crystal; symmetry; system; expt.; theory; remark; static dielectric constant ε_0
Ge1 O4 Zr1; I-4m2, no. 119; under 4 GPa; -; DFT (PBEsol); -; 12.5
Hf3TiO8; P-43m; -; -; r2SCAN meta-GGA; -; 29.4
anti-CdCl2-type Cs2O; R-3m, no. 166; -; -; DFT (PBEsol); doubtful; 11.7
N2 W1; P-6m2, no. 187; uniaxial strain ∥ [1-100]: +2%; -; DFT (PBEsol); -; 13.8
Br2 Cu1 Li1; P-4m2, no. 115; +0.75% (001) biaxial strain; -; PBE+D3(BJ); -; 6.0
zinc-blende AlP; -; -; static permittivity 9.8 (compilation); DFT (PBEsol); -; 10.5
Al3 N4 Y1; P3m1, no. 156; -; -; DFT (PBE); -; 11.1
O4 W1 Zn1; P2/c, no. 13; uniaxial strain ∥ [100]: +1.5%; unstrained O4 W1 Zn1 (P2/c): static permittivity 15 (microwave permittivity); DFT (PBEsol); -; 18.5
rutile-type CaBr2; -; -; -; PBE+D3(BJ); -; 7.7
Hg1 S2 Se2 Zn3; P3m1, no. 156; -; -; DFT (PBEsol); doubtful; 12.4
6H-ZnS; P6_3mc, no. 186; uniaxial ε_[0001] = -4.5%, ε_⊥ = 0; unstrained ZnS (phase not stated): static permittivity 8.7 (polycrystal, static (0 Hz)); DFT (PBE); -; 8.8
cubic CeO2; -; -; static permittivity 26 (bulk); DFT (PBEsol); doubtful: the differences between the cells may be largely numerical noise or rounding; 28.7
rock-salt AlN; -; -; AlN (phase not stated): static permittivity 8.5 (ceramic, solid-phase sintered); DFT (PBEsol); -; 18.6
PbZnS2; P3m1; -; -; DFT (PBE); -; 10.9
SiS2-type BeBr2; -; uniaxial strain ∥ [001]: -1.5%; -; PBE+D3(BJ); -; 4.1
Al1 Cu2 O4 Sc1; P-3m1, no. 164; in the ScCu2GaO4 lattice; -; DFT (PBEsol); -; 12.1
H1 Li1 O1; P4/nmm, no. 129; uniaxial ε_[110] = -2.4%, ε_⊥ = 0; -; PBE+D3(BJ); -; 8.0
Au1 K1 O6 Se1; P312, no. 149; under 8 GPa; -; DFT (PBE); -; 8.0
CuAu-ordered GaAlN2; P-4m2; -1.5% biaxial strain in the (110) plane; -; DFT (PBEsol); -; 9.2
cubic ThO2; -; -; static permittivity 18.9 (298 K); DFT (PBEsol); -; 20.1
Li1 Na1 Se1; F-43m, no. 216; (001) in-plane biaxial strain of -2.25%, no out-of-plane cell relaxation; -; DFT (PBE); -; 7.9
TiSiC2; P3m1; -; -; DFT (PBEsol); -; 19.6
ordered Si0.25Ge0.75C; P-43m, no. 215; +1.5% (111) biaxial strain; -; DFT (PBEsol); -; 11.1
In1 N4 Sc1 Y2; P2/m, no. 10; -; -; DFT (PBEsol); doubtful; 59.8